Calculated properties

We ran rev-vdW-DF2 on SiP (R-3m, no. 166) (at 3 GPa) and found that its calculated band gap is 0.00 eV. Experiment gives SiP (Cmc21) at ambient pressure a band gap of 1.71 eV.
We ran DFT-PBEsol on CaSnTe2 (R-3m, no. 166) and found that its bulk modulus is 43 GPa.
When SrRuTeO6 (P312, no. 149) (-2.4% uniaxial strain along [0001]) is calculated with DFT-PBEsol, the largest spin moment on one atom is 1.231 μB, the energy relative to the unstrained cell is 2.209 meV/atom and the uniaxial stress, positive in tension is -2.063 GPa.
When V5Ge (Cmmm) is calculated with DFT-r2SCAN, the density of states within about 0.2 eV of the Fermi level is 0.821 states/eV per atom.
We ran DFT-PBEsol on Na2SiS3 (Cmc21, no. 36) and found that its bulk modulus is 30 GPa.
When Co2SbAsS2 (P21) (+1% uniaxial strain along [001]) is calculated with r²SCAN+rVV10, the calculated smallest direct gap is 0.979 eV.
When Ti3P4 (Pnma, no. 62) is calculated with DFT-PBEsol, the lowest optical phonon at the zone centre (negative if imaginary) is 47.43 cm⁻¹.
We ran MACE-MPA-0 (machine-learned potential) on Ag2GeCdCl6 (R3, no. 146) (remark: without LO-TO splitting) and found that its highest zone-center phonon frequency is 244 cm-1.
We ran r²SCAN+SOC on MgLaCu2 (Fm-3m, no. 225) (+3.6% biaxial strain in the (111) plane) and found that its density of states within about 0.2 eV of the Fermi level is 0.708 states/eV per atom, its mean Fermi velocity is 4.228 10⁵ m/s and its mean in-plane stress, positive in tension is 2.647 GPa.
We ran HSE06+D3 on Ca2Ga2Se5 (P-3m1) (on the lattice of Ca2Al2Se5) and found that its mean distance to the nearest neighbour is 2.538 Å and its mean distance from the Ga site to its 4 nearest neighbours is 2.471 Å.
When IrGe (P213) is calculated with DFT-HSE06, the volume is 14.3 Å³/atom. Experimentally, IrGe (Pnma) has a volume of 15.37 Å³/atom (diffraction).
We ran DFT-HSE06 on BaScNi2Si2 (P4mm, no. 99) and found that its calculated band gap is 0.00 eV.
We ran DFT-r2SCAN on MgYLa2O (P4/mmm, no. 123) and found that its volume is 25.6 Å³/atom.
When Cs2Li2Cd2Te3Se (C2, no. 5) is calculated with r²SCAN+D3(BJ)-ATM (remark: without LO-TO splitting), the highest zone-center phonon frequency is 310 cm-1.
We ran DFT (LDA) on Cu3Al3SeS5 (P31m) and found that its volume is 18.3 Å³/atom.
We ran BLYP+D3(BJ) on CClF3 (Cmc21, no. 36) (at 4 GPa) and found that its lowest optical phonon at the zone centre (negative if imaginary) is 33.59 cm⁻¹.
We ran PBEsol+D3(BJ) on RbHgBiBr3Cl3 (P1, no. 1) and found that its mean electronic relative permittivity is 3.454 and its long-wavelength refractive index (mean over directions) is 1.859.
When DySc4 (I4/mmm, no. 139) is calculated with LDA (VWN), the net magnetic moment is 0.93 μB/atom.
When ordered Cd0.625Hg0.375S (P3m1, no. 156) (-1% biaxial strain in the (0001) plane) is calculated with DFT-HSE06, the volume is 25.4 Å³/atom.
We ran OFR2 on ordered Zr0.5Ti2.5Sn (I4/mmm, no. 139) and found that its density of states within about 0.4 eV of the Fermi level is 1.362 states/eV per atom.
We ran DFT-PBEsol on ordered LuW0.5Mo0.5 (P4mm, no. 99) (on the lattice of Sc2WMo) and found that its calculated band gap is 0.00 eV.
When CdHgZn2Te4 (P-42m, no. 111) is calculated with PET-OMat-S+D3(BJ) (machine-learned potential) (remark: without LO-TO splitting), the highest zone-center phonon frequency is 173 cm-1.
We ran MS2 on Cu2CdGeSe2Te2 (Fmm2) (remark: doubtful: it includes the strain energy of another functional's geometry) and found that its formation energy is -0.20 eV/atom.
We ran DFT-r2SCAN on Cd3HgSTe3 (P3m1, no. 156) (-0.5% uniaxial strain along [11-20]) and found that its mean transverse strain is 0.170 %.
When LaPd4Ag2 (I4/mmm) is calculated with PET-OMAD-S (machine-learned potential), the shear modulus (Hill average) is 32.07 GPa, the Young's modulus (Hill average) is 88.34 GPa, the elastic constant C11 is 150.0 GPa, the elastic constant C12 is 118.7 GPa, the elastic constant C13 is 89.35 GPa and the elastic constant C33 is 186.8 GPa.
We ran SevenNet-0 (machine-learned potential) on Zr2Zn3Si (Pmm2) and found that its shear modulus (Hill average) is 32.93 GPa, its Young's modulus (Hill average) is 89.75 GPa, its Poisson's ratio (Hill average) is 0.363, its longitudinal speed of sound in a polycrystal is 4.848 km/s, its transverse speed of sound in a polycrystal is 2.249 km/s and its elastic Debye temperature is 291.6 K.
When Sr2CuO4 (I4/mmm, no. 139) is calculated with r²SCAN+rVV10, the volume is 12.8 Å³/atom.
We ran DFT-HSE06 on Co2Al2SnSi (Imma, no. 74) and found that its net magnetic moment is 0.21 μB/atom.
When In3GaAl2P2As4 (P1) is calculated with DFT-HSE06, the calculated band gap is 1.61 eV.
When CsRbGeBr4 (I4mm, no. 107) (-2% biaxial strain in the (110) plane) is calculated with DFT-PBEsol, the calculated smallest direct gap is 0.976 eV.
We ran DFT-HSE06 on Mg6ZnGa (Pm-3, no. 200) and found that its calculated band gap is 0.00 eV.
We ran DFT-PBEsol on RuIrNi2Al4 (Pmm2, no. 25) and found that its formation energy is -0.74 eV/atom.